DFT results

At the DFT (PBE) level, Ir$_3$Pt intermetallic [Cmmm] shows an electronic DOS in a window of about ±0.4 eV centered on the Fermi energy of 1.234 states/eV per atom.
At the r2SCAN meta-GGA level, the (010) surface plane of hafnium titanium silicide (HfTiSi$_4$) [Amm2] (3.6 Å thick) shows an electronic DOS in a window of about ±0.2 eV centered on the Fermi energy of 0.803 states/eV per atom.
According to DFT (PBE), the (11-20) surface of ZnGeN2 [R3m] (8.0 Å film) (remark: doubtful: it includes the strain energy of another functional's geometry) has a γ$_{surf}$ of 1.11 J/m².
According to PET-OMat-S (machine-learned potential), Co$_4$SiGe$_3$ [Im$\bar{3}$m] has an enthalpy of formation of -0.09 eV/atom.
According to PBE+D3(BJ), Hf3S2Se3Te [P3m1] has an a of 3.686 Å and a cell length c of 18.32 Å.
At the HSE06+D3(BJ) level, the (010) surface of TlAlPAs [Pm] (18.7 Å film) shows a CBM depth below vacuum of 4.20 eV.
According to DFT (PBEsol), LaCu$_2$Sn$_2$ intermetallic [P4/nmm] has an electronic DOS in a window of about ±0.4 eV centered on the Fermi energy of 0.357 states/eV per atom.
According to DFT-LDA, the (110) surface plane of AlInGaPSb$_2$ [C222$_1$] (5.7 Å thick) has an ionization energy of 4.57 eV.
At the DFT (PBE) level, a sheet of WMoTeSe3 (remark: doubtful: it includes the strain energy of another functional's geometry) shows an enthalpy of formation of -0.48 eV/atom.
At the MACE-MPA-0 (machine-learned potential) level, FeNi$_2$Zn intermetallic [Pmmm] shows an enthalpy of formation of -0.11 eV/atom.
At the HSE06 hybrid DFT level, Mg$_2$Zn$_2$S$_3$Se [P3m1] (+1.6% biaxial strain in the (0001) plane, indexed on the ordered cell) shows a theoretical widest band gap in the vicinity of the Fermi level of 3.067 eV and a theoretical electronic gap between occupied and empty levels of 3.067 eV.
At the vdW-DF2 level, the (11-20) surface of LaY [P3m1] (3.7 Å film) shows an electronic DOS in a window of about ±0.2 eV centered on the Fermi energy of 2.559 states/eV per atom.
According to DFT (PBEsol), barium titanate [Amm2] has an a of 3.956 Å, a b lattice parameter of 5.673 Å and a cell length c of 5.696 Å. When it is measured, a = 3.984, b = 5.674, c = 5.692 Å (diffraction, on the paper's own axes).
At the DFT (PBE) level, a neutral Mo monovacancy in a sheet of molybdenum disulfide (36-site supercell) shows a thickness excluding van der Waals radii of 3.164 Å, an average nearest-neighbor outward relaxation at the defect site of 0.070 Å and a displacement d$_{max}$ of the most displaced host atom of 0.080 Å.
At the r2SCAN meta-GGA level, the (010) surface plane of scandium aluminum nitride (ScAlN$_2$) [Pmmn] (8.7 Å thick) shows an ionization energy of 4.11 eV.
According to PET-OMAD-S (machine-learned potential), hafnium zirconium nitride (HfZrN$_2$) [P4/mmm] has a single-crystal elastic constant C44 of 106.2 GPa.